N substituting for O (site 2 of 4) in Ag2PdP2O7 (space group C2/c) (1 in 14) was studied in SevenNet-0 (machine-learned potential), where its ΔE$_{sub}$ equals 3.80 eV.

rhombohedral MgZnO$_{2}$ (space group R3m) was studied in HSE06@PBE, where its calculated electronic band gap equals 3.35 eV. When MgZnO2 (alloy, P63mc) is measured, the band gap is 4.5 eV (film).

Within PBE0, the (11$\bar{2}$0) face of rhombohedral perovskite lanthanum aluminate (10.7 Å thick) is found to have a calculated electronic band gap of 5.96 eV. Experimentally, bulk LaAlO3 (R-3c) has a band gap of 5.6 eV (single crystal, optical measurement).

Within WC, monoclinic Li$_{4}$MnFe$_{3}$As$_{4}$O$_{16}$ (space group Pm) (remark: not the ground state; doubtful: it includes the strain energy of another functional's geometry) is found to have a mixing energy relative to LiMnAsO$_{4}$ and LiFeAsO$_{4}$ in the Pnma structure of 1.615 meV atom⁻¹.

trigonal MgCd$_{3}$Se$_{2}$Te$_{2}$ (space group P3m1) was studied in PBEsol, where its CBM effective mass equals 0.06 m_e.

orthorhombic Li$_{2}$Mg (space group Cmcm) was studied in PBE+D3(BJ), where its mean density of states in a window of roughly ±0.2 eV centred on E$_{F}$ equals 0.458 states/eV per atom.

Within PBEsol, the (11-20) surface of WC-type VN (space group P-6m2) (9.5 Å film) is found to have a work function Φ of 4.15 eV. When VN (Fm-3m) is measured, the work function is 3.56 eV.

Within PET-MAD-S 1.6 (machine-learned potential), the (110) face of tetragonal BeZnO$_{2}$ (space group I$\bar{4}$2d) (7.5 Å thick) is found to have a specific surface energy of 1.29 J m-2.

Neutral $\mathrm{v_{Si}}$ (site 3 of 8) in monoclinic HfTi$_{2}$WSi$_{8}$ (space group Pm) (24-atom cell, μ$_{i}$ = μ$_{i}$(pure element)) was studied in MACE-MPA-0 (machine-learned potential), where its ΔE$_{f}$ equals 1.17 eV.

Within PBE, the (010) face of orthorhombic PdNiSi$_{2}$ (space group Pmc2$_{1}$) (11.9 Å thick) is found to have a mean nearest-neighbour distance of 2.350 Å, a slab thickness d between the centres of the outermost atoms of 10.70 Å and a minimum distance between any two atoms of 2.306 Å.

Within r2SCAN, the (010) face of monoclinic SnSi$_{2}$CGe$_{2}$ (space group Cm) (3.7 Å thick) is found to have an electron affinity χ of 4.09 eV.

Within revPBE, a neutral Ta vacancy in TiTaNbN3 (space group Pmm2) (24-atom cell) is found to have a mean density of states in a window of roughly ±0.4 eV centred on E$_{F}$ of 0.338 states/eV per atom.